Calculated properties

Formula	Symmetry	Case	Method	Remark	Result	experiment
orthorhombic Bi5Hf4Sb3	Fmm2	-	GGA-PBEsol	-	volume 25.2 Å³ per atom	-
Ge-III(100) surface	-	film thickness: 14.8 Å, termination: H	optB88-vdW	-	ionization energy 5.02 eV	-
monoclinic Li2TeS3	P2_1/c	-	HSE	-	theoretical band gap 1.21 eV	band gap = 1.95 eV (powder, diffuse reflectance)
Y2ScN3	Immm	-	r²SCAN	-	hole mass (harmonic mean over directions) 0.379 m_e	-
CuGa2AsTe2	F222	-	PET-OMAD-S+D3(BJ) (machine-learned potential)	-	bulk modulus 63 GPa	-
β-AlCo	-	boron dopant on an aluminum site (BAl), B doping level: 6.25%	v2-sregTM	doubtful: the k-mesh, or the interpolation on it, may be too coarse	density of states within about 0.4 eV of the Fermi level 0.464 states/eV per atom	-
tetragonal SnPtSc2(110) surface	P4/mmm	4.6 Å thick film	GGA-PBEsol	-	theoretical band gap 0.00 eV	-
trigonal Zn8S3Se4Te	P3m1	indium dopant on a zinc site (InZn) (site 2 of 8), 1 out of 24	r²SCAN+D3(BJ)-ATM	-	theoretical widest gap near the Fermi level 0.537 eV; theoretical gap between filled and empty levels 0.000 eV	-